Simulation summary

## Cu3CdO4 in #156
r2SCAN+D3(BJ)-ATM results
calculated band gap: 0.00 eV

## rock-salt CdS in #225
DFT-PBE results
energy relative to the wurtzite structure: 135.8 meV/atom

## ordered Cd0.5Hg0.5Se in #156
PET-OMAD-S (machine-learned potential) results
formation energy: -0.38 eV per atom

## SnGeBi2Te5 in #160, (0001) biaxial strain, ε = -2.4%
rev-vdW-DF2 results
energy relative to the unstrained cell: 8.211 meV/atom
mean in-plane stress, positive in tension: -1.551 GPa

## Al2In4P5Sb in #6
DFT-PBEsol results
formation energy: -0.25 eV per atom

## Bi2Co2BaO in #123
HSEsol results
calculated band gap: 0.00 eV

## PbGaCa2 in #38
PBE+D3(BJ) results
density of states within about 0.2 eV of the Fermi level: 0.328 states/eV per atom
mean Fermi velocity: 4.404 10⁵ m/s

## TaMoSe4 in P-6m2
DFT (LDA) results
density of states within about 0.2 eV of the Fermi level: 0.438 states/eV per atom

## Sc3AlN4 in R-3m, -1.5% uniaxial strain along [11-20]
LAK results
remark: doubtful
mean electron effective mass: 0.34 electron masses

## ordered Cd0.6Zn0.4S0.6Se0.4 in #8, +3.38% [001]/[010] shear strain
DFT-PBEsol results
calculated smallest direct gap: 0.928 eV

## TiO2 in P3221, +2.4% biaxial strain in the (0001) plane
DFT-r2SCAN results
remark: doubtful
hole mass (harmonic mean over directions): 1.598 m_e
lab value: unstrained TiO2 (anatase, I41/amd): hole mass 0.8 m_e (298 K)

## AuAg2CuIn12 in Pmm2, at 0.5 GPa
LDA+SOC results
density of states within about 0.4 eV of the Fermi level: 0.354 states/eV per atom

## GaB7N7P in #44
MACE-MPA-0 (machine-learned potential) results
remark: doubtful: it includes the strain energy of another functional's geometry
formation energy: -0.37 eV per atom

## zircon-type YAsO4 in I41/amd
MACE-MPA-0 (machine-learned potential) results
volume: 13.7 Å³ per atom
lab value: volume 12.40 Å³/atom (diffraction)

## Zr2InTe3 in P-3m1
PET-OMat-S (machine-learned potential) results
shear modulus (Hill average): 15.09 GPa
Young's modulus (Hill average): 40.28 GPa
elastic constant C11: 63.46 GPa
elastic constant C12: 24.61 GPa
elastic constant C13: 34.70 GPa
elastic constant C33: 50.65 GPa

## FeSb2 in I4/mcm
MACE-MPA-0 (machine-learned potential) results
volume: 19.9 Å³ per atom
lab value: FeSb2 (Pnnm): volume 20.32 Å³/atom (diffraction)

## L11 CuNi, +1.5% [0001] uniaxial strain
DFT-PBEsol results
mean Fermi velocity: 3.557 10⁵ m/s
largest spin moment on one atom: 0.122 μB
energy relative to the unstrained cell: 2.080 meV/atom
uniaxial stress, positive in tension: 4.367 GPa

## ZnTe in #194
MS2 results
remark: doubtful: it includes the strain energy of another functional's geometry
formation energy: -0.12 eV per atom
lab value: ZnTe (F-43m): formation enthalpy -30 kcal/mol (298 K)

## Al3B5Sb8 in #6
PBE+D3(BJ) results
density of states within about 0.4 eV of the Fermi level: 0.229 states/eV per atom

## TiSiC2 in #186, lattice fixed to that of HfSiC2
DFT-PBEsol results
calculated smallest direct gap: 1.076 eV

## FeB-type TiSi, (001) biaxial strain, ε = +1.5%
DFT-r2SCAN results
calculated band gap: 0.00 eV
lab value: unstrained TiSi (Pnma): band gap 0 eV (metallic, no gap)

## AlIn5N6 in #115, (001) biaxial strain, ε = +2.25%
DFT-r2SCAN results
lattice constant a: 3.531 Å
lattice constant c: 14.29 Å
density: 6.386 g/cm³
mean distance to the nearest neighbour: 2.115 Å
shortest distance from N to its first shell of neighbours: 1.964 Å
longest distance from N to its first shell of neighbours: 2.171 Å

## TiSnPb2O6 in #123
r2SCAN+rVV10 results
hole mass (harmonic mean over directions): 0.499 m_e

## ordered MoSSe0.5Te0.5 in #156, -2% [11-20] uniaxial strain
PBE+D3(BJ) results
mean transverse strain: 0.350 %